Crystal; Symmetry; Case; observed; Theory; Remark; Result
TiHf₃N₂; Amm2; +0.5% biaxial strain in the (001) plane; -; PET-OMAD-S (machine-learned potential); -; volume per atom 14.4 A^3/atom
In₄Rh₂YLa; C2/m; at 3 GPa; -; r²SCAN; -; volume per atom 21.8 A^3/atom
Ru6CoNi3; P4mm; -; -; PBEsol+DMFT; -; "largest paramagnetic-state d-shell local moment at long times 0.523 Bohr magnetons; largest unscreened (instantaneous) d-shell local moment 1.584 Bohr magnetons; quasiparticle mass enhancement factor m*/m_b 1.454"
AgCuBa₂Sb₂; P6̄m2; +2% uniaxial strain along [11-20]; -; HSE; -; calculated bandgap 0.39 eV
CoFe₃; Immm; -; -; PBEsol+DMFT; -; "largest paramagnetic-state d-shell local moment at long times 2.123 Bohr magnetons; largest unscreened (instantaneous) d-shell local moment 2.523 Bohr magnetons"
Al₂CuAgTe₄; I4̄; -; -; AM05; -; volume per atom 29.1 A^3/atom
AgCu₂Sn₃S₈; R3̄m; -; -; PET-OMat-S (machine-learned potential); -; volume per atom 22.2 A^3/atom
Bi₃Ag₄Cd₄Sb; I4mm; on the lattice of Mg4Ag4Bi3Sb; -; optB86b-vdW; -; mean density of states in a window of roughly ±0.4 eV centred on E_F 0.334 states/eV per atom
Zn₂SnCdO₄; P2/m; -; -; r²SCAN; -; "energy at which optical absorption first reaches 10 per micrometre 1.742 eV; reflectivity R(λ = 589 nm) 27.01 %; RI at 589 nm 2.937; optical constant k at λ = 589 nm 0.771; RI at 193 nm 1.782; optical constant k at λ = 193 nm 1.065"
double perovskite TaLa₂LiO₆; -; +1.2% shear strain between [100] and [010]; -; TM; -; "E_strained − E_unstrained 0.319 meV/atom; shearing stress (τ) 0.647 GPa"
wolframite InTaO4; P2/c; -; bulk modulus = 179 GPa (powder, X-ray diffraction under pressure); r²SCAN; -; compression modulus 190 GPa
Zr₃CN₂; P6₃/mmc; -; -; DFT-LDA; -; mean density of states in a window of roughly ±0.4 eV centred on E_F 0.266 states/eV per atom
Cu₉PtIr₂Ni₃; Cm; -; -; HSE; doubtful: it includes the strain energy of another functional's geometry; ΔE_f -0.02 eV atom⁻¹
CuZnScSe3; Cm; -; -; r²SCAN; -; ΔE_f -1.00 eV atom⁻¹
W3Pd2; I4/mmm; -; -; GGA-PBEsol; -; mean density of states in a window of roughly ±0.2 eV centred on E_F 0.744 states/eV per atom
β-plutonium sesquioxide; -; +2.4% uniaxial strain along [11-20]; unstrained Pu2O3 (P-3m1): volume = 15.21 Å³/atom (diffraction); GGA-PBEsol; -; volume per atom 14.1 A^3/atom